{"compound": "lanthanum zirconate pyrochlore", "method": "PET-OMat, Reuss's bound at 300 K, on a structure that the potential relaxed and DFT didn't", "B_0 [GPa]": 147, "experiment": "bulk modulus 168 GPa (powder, synchrotron XRD in a diamond anvil cell)"}
{"compound": "β-ruthenium tetraphosphide", "method": "vdW-DF-cx", "computed energy band gap [eV]": 1.05, "experiment": "band gap 0.64 eV (h, triclinic, powder, 400 to 550 K, thermal gap, twice the resistivity activation energy, resistivity vs temperature)"}
{"compound": "indium(III) phosphide", "method": "vdW-DF3-opt2", "B_0 [GPa]": 63, "experiment": "bulk modulus 71 GPa (from measured elastic constants)"}
{"compound": "InCl3", "space_group": "C2/m", "method": "LAK", "a-axis length [Å]": 6.538, "b [Å]": 11.267, "cell parameter along the c axis [Å]": 6.269, "unit cell parameter beta [deg]": 109.81, "experiment": "a = 6.415, b = 11.09, c = 6.292 Å (229.99 K, X-ray diffraction, on the paper's own axes)"}
{"compound": "orthorhombic KV4O10", "space_group": "Cmcm", "method": "PBE+U", "remark": "without LO-TO splitting", "ω_max(Γ) [1/cm]": 1041}
{"compound": "chalcopyrite silver gallium diselenide", "method": "DFT-r2SCAN", "V/N [Å³ per atom]": 24.8, "experiment": "volume 24.26 Å³/atom (diffraction)"}
{"compound": "wurtzite CdSe", "space_group": "P63mc", "method": "vdW-DF3-opt2", "isotropic shear modulus [GPa]": 13.5, "aggregate Young's modulus [GPa]": 37.0, "isotropic Poisson's ratio": 0.374, "stiffness matrix element C11 [GPa]": 67.8, "stiffness matrix element C12 [GPa]": 42.4, "stiffness matrix element C13 [GPa]": 35.6, "experiment": "shear modulus 15 GPa (polycrystal, 298 K), Young's modulus 42 GPa, Poisson's ratio 0.37, C11 74.9 GPa (wurtzite, single crystal, 298 K, adiabatic), C12 45.2 GPa (hexagonal, point group 6mm, single crystal), C13 39.3 GPa (hexagonal, point group 6mm, single crystal)"}
{"compound": "rock salt manganese monoxide", "space_group": "Fm-3m", "method": "PBEsol+U, on the crystal relaxed again in that", "highest Γ phonon frequency (with NAC) [1/cm]": 507, "long-wavelength LO phonon frequency ω_LO [1/cm]": 507, "experiment": "zone-centre LO phonon 550 cm⁻¹ (rocksalt, 298 K, IR reflectance)"}
{"compound": "monoclinic copper germanium sulfide", "space_group": "Cc", "method": "DFT-PBEsol", "isotropic shear modulus [GPa]": 36.3, "aggregate Young's modulus [GPa]": 95.4, "isotropic Poisson's ratio": 0.315, "stiffness matrix element C11 [GPa]": 148, "stiffness matrix element C12 [GPa]": 60.6, "stiffness matrix element C13 [GPa]": 51.9}
{"compound": "orthorhombic Cs2CdGe3Se8", "space_group": "P212121", "method": "r2SCAN0", "heat of formation [eV/atom]": -0.81}
{"compound": "alpha-aluminum oxide hydroxide", "method": "DFT-r2SCAN", "isotropic shear modulus [GPa]": 121, "aggregate Young's modulus [GPa]": 289, "isotropic Poisson's ratio": 0.189, "stiffness matrix element C11 [GPa]": 343, "stiffness matrix element C12 [GPa]": 95.3, "stiffness matrix element C13 [GPa]": 70.8, "experiment": "shear modulus 117.2 GPa (by Brillouin spectroscopy, on a single crystal)"}
{"compound": "fluorapatite (calcium fluoride phosphate)", "method": "r2SCAN+rVV10", "B_0 [GPa]": 100, "experiment": "bulk modulus 94 GPa (fluorapatite, mineral, ultrasonic)"}
{"compound": "hessite (silver(I) telluride)", "method": "PBE+D3", "V/N [Å³ per atom]": 22.1, "experiment": "volume 22.58 Å³/atom (295 K, diffraction)"}
{"compound": "V4O7", "space_group": "P-1", "method": "revPBE", "a-axis length [Å]": 5.586, "b [Å]": 6.854, "cell parameter along the c axis [Å]": 7.097, "α [deg]": 64.24, "unit cell parameter beta [deg]": 70.45, "interaxial angle gamma [deg]": 75.00, "experiment": "a = 5.504 Å (four-circle X-ray diffraction, on the paper's own axes)"}
{"compound": "Ba6Al4(B6O13)(B6O14)(BO3)2", "space_group": "P-1", "method": "DFT-r2SCAN", "a-axis length [Å]": 7.025, "b [Å]": 13.926, "cell parameter along the c axis [Å]": 14.756, "α [deg]": 86.63, "unit cell parameter beta [deg]": 89.01, "interaxial angle gamma [deg]": 83.52}
{"compound": "orthorhombic Ag2VI3O11", "space_group": "Pbca", "method": "BLYP", "heat of formation [eV/atom]": -0.65}
{"compound": "cubic FeV2O4", "space_group": "Fd-3m", "method": "vdW-DF2", "heat of formation [eV/atom]": -2.26}
{"compound": "orthorhombic YNiAl2", "space_group": "Cmcm", "method": "DFT (LDA)", "heat of formation [eV/atom]": -0.68}
{"compound": "B33 HfPt", "space_group": "Cmcm", "method": "vdW-DF3-opt2", "a-axis length [Å]": 3.374, "b [Å]": 10.281, "cell parameter along the c axis [Å]": 4.275}
{"compound": "chalcopyrite copper gallium disulfide", "method": "r2SCAN-L", "V/N [Å³ per atom]": 18.8, "experiment": "volume 18.75 Å³/atom (diffraction)"}
{"compound": "monoclinic cobalt diphosphide", "space_group": "P21/c", "method": "rVV10", "heat of formation [eV/atom]": -0.48}
{"compound": "tetragonal Li2PbGeS4", "space_group": "I-42m", "method": "rev-vdW-DF2", "heat of formation [eV/atom]": -0.88}
{"compound": "rock salt thulium monotelluride", "system": "4f electrons treated as valence", "method": "r2SCAN+U", "V/N [Å³ per atom]": 32.4, "experiment": "volume 27.57 Å³/atom (diffraction)"}
{"compound": "defect chalcopyrite zinc indium telluride", "method": "DFT-r2SCAN", "a-axis length [Å]": 6.207, "cell parameter along the c axis [Å]": 12.481, "experiment": "a = 6.122, c = 12.24 Å (defect chalcopyrite, 298 K)"}
{"compound": "orthorhombic Ag2Nb(S2)(P2S6)", "space_group": "Pnma", "method": "r2SCANh", "computed direct band gap [eV]": 2.63}
{"compound": "cubic HfRh3", "space_group": "Pm-3m", "method": "PBE+D3", "P-wave velocity [km/s]": 5.48, "transverse sound velocity v_t [km/s]": 3.06, "Debye temperature θ_D [K]": 409, "experiment": "Debye temperature 400 K (calorimetric, annealed 3 h at 1700 C)"}
{"compound": "hexagonal Mn3Sn", "space_group": "P63/mmc", "method": "rev-vdW-DF2", "Mn spin magnetic moment m_s [μB]": 2.41, "experiment": "ordered moment 3 μB (hexagonal, AB-stacked breathing kagome, for Mn, neutron diffraction)"}
{"compound": "sphalerite-type cuprous fluoride", "method": "DFT-PBE", "net magnetic moment μ [μ_B/atom]": 0.00}
{"compound": "cubic Mg3Al2Si3O12", "space_group": "Ia-3d", "method": "DFT-HSE06", "a-axis length [Å]": 11.446, "experiment": "a = 11.459 Å (pyrope)"}
{"compound": "α-titanium", "space_group": "P63/mmc", "method": "optB86b-vdW", "a-axis length [Å]": 2.911, "cell parameter along the c axis [Å]": 4.608, "experiment": "a = 2.95, c = 4.684 Å (hcp, 298 K, average of several determinations)"}
{"compound": "celestite (strontium sulfate)", "method": "MS2", "heat of formation [eV/atom]": -2.28, "experiment": "formation enthalpy -2.504 eV/atom (298 K, precipitate)"}
{"compound": "orthorhombic Cs2Ba3(P2O7)2", "space_group": "P212121", "method": "vdW-DF-cx", "V/N [Å³ per atom]": 17.5, "experiment": "volume 17.60 Å³/atom (296 K, diffraction)"}